[PBEsol] Al2B2P3Sb [R3m, no. 160]: average volume per atom = 17.6 Å³ per atom
[PBEsol] Pd2Co2Ni2Si3 [Amm2]: average volume per atom = 11.8 Å³ per atom
[rigid-ion Morse (force field)] orthorhombic SnSrO3 [Pnma, no. 62]: average volume per atom = 13.4 Å³ per atom [experiment: volume 13.07 Å³/atom (diffraction)]
[MACE-MPA-0 (machine-learned potential)] B2CS [I-42d, no. 122]: average volume per atom = 9.2 Å³ per atom
[r²SCAN] ScAgCuIn [F-43m]: average volume per atom = 17.7 Å³ per atom
[LDA] TiSi [Cmcm, no. 63]: average volume per atom = 14.1 Å³ per atom
[PBEsol] In5Ir2Ba [Immm, no. 71]: average volume per atom = 23.6 Å³ per atom
[PET-OMat-S (machine-learned potential)] ordered Mg0.5Zn0.5Pt3 [Fm-3m, no. 225]: average volume per atom = 15.3 Å³ per atom
[r²SCAN] In4NP3 [P3m1, no. 156]: average volume per atom = 23.1 Å³ per atom
[PBEsol] HfZrBi [Pnma]: average volume per atom = 22.8 Å³ per atom
[PET-OMat-S (machine-learned potential)] VTa5Si2 [P-4m2, no. 115]: average volume per atom = 16.3 Å³ per atom
[PBEsol] Ti4C3O [Pm-3m, no. 221]: average volume per atom = 9.8 Å³ per atom
[PBEsol] ordered In0.6Al0.2Ga0.2P0.4As0.6 [Pm, no. 6]: average volume per atom = 24.9 Å³ per atom
[MACE-MPA-0 (machine-learned potential)] Pd11NiTa2Ca2 [I4/mmm, no. 139]: average volume per atom = 16.4 Å³ per atom
[SevenNet-0 (machine-learned potential)] Ni3PtFe3Mn [Cm, no. 8] (remark: not the ground state): average volume per atom = 11.8 Å³ per atom
[r2SCAN+rVV10] CrPS3Te [C2/m]: average volume per atom = 23.4 Å³ per atom
[PET-OMat-S (machine-learned potential)] PdPt4Ru [P4/mmm, no. 123]: average volume per atom = 15.2 Å³ per atom
[rVV10] HfZrNbS6 [P312]: average volume per atom = 21.7 Å³ per atom
[r²SCAN] GaTi2Si3 [Amm2, no. 38]: average volume per atom = 14.6 Å³ per atom
[PET-MAD-S 1.6 (machine-learned potential)] BiPbFr [Imm2, no. 44] (remark: doubtful: it relaxed to a cell whose proportions differ from the given one's by over 8%): average volume per atom = 44.4 Å³ per atom
[PBEsol] ordered Ag2CdSi0.5Ge0.5S4 [Pm, no. 6]: average volume per atom = 21.9 Å³ per atom
[PBEsol] In2Ga3As4Bi [F222]: average volume per atom = 26.7 Å³ per atom
[PBEsol] Ca4SrBaO6 [C2/m, no. 12]: average volume per atom = 15.3 Å³ per atom
[r²SCAN] AuSrAs [P-6m2, no. 187]: average volume per atom = 25.0 Å³ per atom
[SevenNet-l3i5 (machine-learned potential)] BaAsF [Cmcm, no. 63]: average volume per atom = 24.1 Å³ per atom
[PBEsol] InCu2Zr5 [I4/mmm, no. 139]: average volume per atom = 19.1 Å³ per atom
[SevenNet-l3i5 (machine-learned potential)] Ru5Co3Ni2 [Amm2, no. 38]: average volume per atom = 12.6 Å³ per atom
[PBEsol] CdBiO3 [R3]: average volume per atom = 14.3 Å³ per atom
[PBEsol] Ce2CoIr3B4C2 [C222]: average volume per atom = 12.1 Å³ per atom
[r²SCAN] RuCrNb2 [P4/mmm, no. 123]: average volume per atom = 15.2 Å³ per atom
[r²SCAN] GdNaSe2 [R-3m, no. 166]: average volume per atom = 26.1 Å³ per atom
[PBEsol] NiCoV [Imm2, no. 44]: average volume per atom = 10.9 Å³ per atom